MACE-MPA-0 (machine-learned potential) run on Ta2Ru2NiCo3 in C2/m finished: enthalpy of formation = -0.21 eV atom⁻¹
DFT-PBEsol run on FeMo2 in P-3m1, P-3m1-type order, 42% pairs of dissimilar atoms finished: density = 9.818 g/cc, average distance from each atom to its closest neighbor = 2.592 Å, unit-cell parameter a = 4.275 Å, unit-cell edge length c = 5.295 Å
DFT-PBE run on Ca2Co5C4 in Fmmm finished: unit-cell parameter a = 4.960 Å, b = 9.606 Å, unit-cell edge length c = 9.956 Å
SevenNet-l3i5 (machine-learned potential) run on Ta3AlC2 in P63/mmc, -0.75% uniaxial strain along [0001] finished: average volume per atom = 13.4 Å^3/atom [measured: unstrained Ta3AlC2 (P63/mmc): volume = 13.32 Å³/atom (293 K, diffraction)]
r2SCAN+rVV10 run on Pb2Si4C3Ge3 in P3m1 finished: mean density of states in a window of roughly ±0.4 eV centred on E_F = 0.184 states/eV per atom
DFT-PBEsol run on willemite-II silicon nitride in I-43d finished: mean electronic dielectric constant ε_∞ = 4.762, mean long-wavelength refractive index = 2.182, birefringence (n_e − n_o) = 0.000 [measured: Si3N4 (amorphous): electronic permittivity = 3.8; Si3N4 (phase not stated): refractive index = 2 (at 500 nm)]
DFT (r2SCAN) run on Y4Sc2AlInN8 in Pm (remark: doubtful: it includes the strain energy of another functional's geometry) finished: enthalpy of formation = -1.63 eV atom⁻¹
DFT-PBE run on Ti3Pt3GeSi2 in P-6 finished: average volume per atom = 15.3 Å^3/atom